Simulation summary

We ran SevenNet-0 (machine-learned potential) on Ba2ZrSnO6 in Fm-3m, #225 and found that its volume is 15.0 Å³ per atom.

Experiment gives Si0.5Ge0.5 (diamond-type random alloy, Fd-3m) a highest zone-centre phonon of 490 cm⁻¹ (film, 300 K, Raman scattering). We ran GFN1-xTB (tight binding) on SiGe in P3m1, #156 (remark: without LO-TO splitting) and found that its highest zone-center phonon frequency is 433 cm⁻¹.

We ran PBEsol on Co2PAs in P-6m2 and found that its volume is 12.4 Å³ per atom.

In experiments on TiS2 (C2/m) at ambient pressure, the volume is 39.12 Å³/atom (diffraction). We ran GFN1-xTB (tight binding) on cubic TiS2 (at a pressure of 2 GPa) and found that its volume is 17.8 Å³ per atom.

When In5GaAs6 in P-4m2, #115 (at a pressure of 1 GPa) is calculated with MACE-MPA-0 (machine-learned potential), the lowest optical phonon at the zone centre (negative if imaginary) is 39.17 cm⁻¹.

When Mo2Se3Te in P3m1, #156 (ε_biax = -1.5% in the (0001) plane) is calculated with LDA, the volume is 20.0 Å³ per atom.

We ran PW91 on CaRuO2Se in P4/mmm and found that its density of states within about 0.2 eV of the Fermi level is 0.560 states/eV per atom.

We ran WC on YScO3 in P3m1 and found that its formation energy is -3.68 eV per atom.

When SnS (Pnma) is measured, the longitudinal speed of sound is 3715 m/s (ultrasonic pulse echo), the transverse speed of sound is 1701 m/s (ultrasonic pulse echo) and the Debye temperature is 198 K (from elastic constants, ultrasonic pulse echo). We ran MACE-MPA-0 (machine-learned potential) on rock-salt SnS in Fm-3m, #225 and found that its longitudinal speed of sound in a polycrystal is 4.155 km/s, its transverse speed of sound in a polycrystal is 2.055 km/s and its elastic Debye temperature is 234.5 K.

When Ca2Mn2N in P4/mmm is calculated with PBE, the lattice constant a is 5.060 Å, the lattice constant c is 3.743 Å, the density is 3.536 g/cm³, the mean distance to the nearest neighbour is 2.390 Å, the shortest distance from Mn to its first shell of neighbours is 1.872 Å and the longest distance from Mn to its first shell of neighbours is 3.147 Å.

We ran PBE on TiGeO4 in Pmn21, #31 and found that its theoretical smallest direct gap is 1.556 eV.

When Zr4Al2CN in P-3m1 is calculated with PBE, the density of states within about 0.2 eV of the Fermi level is 0.373 states/eV per atom.